First-principles data

Crystal & Space group & Case & Method & Remark & Result & expt. \\
\hline
MgCoO3 & Pm-3m & - & PET-OMat-S (machine-learned potential) & - & elastic stiffness coefficient c11 88.36 GPa; elastic stiffness coefficient c12 132.3 GPa; elastic stiffness coefficient c44 54.38 GPa & - \\
Sr2PdZnO4 & P4/mmm & - & SevenNet-0 (machine-learned potential) & - & cell volume per atom 17.9 Å³/atom & - \\
hexagonal gallium(III) nitride & - & +1% equibiaxial strain in (0001) & PBEsol & - & cell volume per atom 12.0 Å³/atom & unstrained GaN (P63mc): volume = 11.52 Å³/atom (diffraction) \\
TiNi2Al & Fm-3m & - & rev-vdW-DF2 & - & density of electronic states g(E) within roughly 0.2 eV on either side of the Fermi level 0.872 states/eV per atom; Fermi velocity averaged over the Fermi surface 3.046 10⁵ m/s & - \\
WMoS2Se2 & P-6m2 & +0.5% biaxial strain in the (0001) plane & GFN1-xTB (tight binding) & doubtful: it relaxed to a cell whose proportions differ from the given one's by over 8% & cell volume per atom 18.3 Å³/atom & - \\
ordered Mg0.25Zn0.75S & P3m1 & - & PBEsol & - & elastic stiffness coefficient c33 133.7 GPa; elastic stiffness coefficient c44 21.58 GPa & - \\
SrCa2MgSn2 & Pmn21 & - & PBE0 & doubtful: the step to a band edge, which was taken from another method's bands, may not hold here & calculated E_gap 0.76 eV & - \\
TaZrN2 & P-6 & - & PBEsol & - & density of electronic states g(E) within roughly 0.4 eV on either side of the Fermi level 0.403 states/eV per atom & - \\
CrVCN & P4/mmm & - & PBEsol & without LO-TO splitting & highest Γ-point phonon frequency 572 cm-1 & - \\
Li2TiTa & Pmm2 & - & PBEsol & - & cell volume per atom 16.7 Å³/atom & - \\
ordered CdS0.5Se0.5 & P-4m2 & -1.5% equibiaxial strain in (001) & RPBE & - & cell volume per atom 28.5 Å³/atom & - \\
TaSiC2 & P3m1 & +1.5% biaxial strain in the (0001) plane & PBE & - & cell volume per atom 12.7 Å³/atom & - \\